Computed values

formula	symmetry	system	functional	result	measured
MgZnO2	-	(001)-oriented film, about 11 Å thick, with manganese in place of the outermost zinc	PBEsol	DOS within ~0.2 eV of EF 0.051 states/eV per atom; electron spin polarization in an energy window around EF 45.37 %; max. atomic spin moment ms 3.966 Bohr magnetons	-
Ni2MnGa	I4/mmm	-	LDA	DOS within ~0.2 eV of EF 0.630 states/eV per atom; avg. Fermi velocity vF 3.189 10⁵ m/s; electron spin polarization in an energy window around EF -20.28 %; max. atomic spin moment ms 3.064 Bohr magnetons	Ni2MnGa (Fm-3m): ordered moment = 3.05 μB (for Mn, 220 K, powder neutron diffraction)
Pt2AuAg	C2/m	(010) facet, d_slab = 4.2 Å	LDA	DOS within ~0.2 eV of EF 1.216 states/eV per atom	-
ZnSb2	Pa-3	(001) facet, d_slab = 13.1 Å	optB88-vdW	DOS within ~0.2 eV of EF 0.502 states/eV per atom	-
In2PSb	R-3m	(11-20) surface, 8.0 Å film	PBE	DOS within ~0.2 eV of EF 0.392 states/eV per atom	-
SiC	P63/mmc	(10-10) surface, 12.4 Å film	PBEsol	DOS within ~0.2 eV of EF 0.351 states/eV per atom	-
delafossite PdCoO2	R-3m	(11-20) surface, 8.6 Å film	PBE	DOS within ~0.2 eV of EF 0.491 states/eV per atom	-
TaNb2C3	P-3m1	(10-10) facet, d_slab = 10.9 Å	PBEsol	DOS within ~0.2 eV of EF 0.381 states/eV per atom	-
ZrMo2N3	Cmc21	(010) surface, 15.0 Å film	r²SCAN	DOS within ~0.2 eV of EF 0.429 states/eV per atom	-
TaN	-	(10-10) film, about 8 Å thick, with V for the outermost Ta	PBE	DOS within ~0.2 eV of EF 0.467 states/eV per atom; electron spin polarization in an energy window around EF 18.23 %; max. atomic spin moment ms 1.187 Bohr magnetons	-
PtTe	P6_3/mmc	(10-10) facet, d_slab = 7.3 Å	r²SCAN	DOS within ~0.2 eV of EF 0.485 states/eV per atom	-
FeB-type zirconium monosilicide	-	(001) facet, d_slab = 5.3 Å	r²SCAN	DOS within ~0.2 eV of EF 0.928 states/eV per atom	-
VMoN2	P-3m1	(10-10) facet, d_slab = 4.8 Å	r²SCAN	DOS within ~0.2 eV of EF 0.497 states/eV per atom	-
W2MoCrN4	Cm	-	PBEsol	DOS within ~0.2 eV of EF 0.601 states/eV per atom; electron spin polarization in an energy window around EF 16.16 %; max. atomic spin moment ms 1.078 Bohr magnetons	-
cubic Mo4GaS8	-	(001) facet, d_slab = 4.8 Å	PBEsol	DOS within ~0.2 eV of EF 0.367 states/eV per atom; electron spin polarization in an energy window around EF 3.07 %; max. atomic spin moment ms 0.091 Bohr magnetons	-
NiFe	P4/mmm	-	PBEsol	DOS within ~0.2 eV of EF 1.190 states/eV per atom; electron spin polarization in an energy window around EF -58.70 %; max. atomic spin moment ms 2.523 Bohr magnetons	NiFe (alloy, Fm-3m): ordered moment = 2.6 μB (for Fe, neutron diffuse scattering)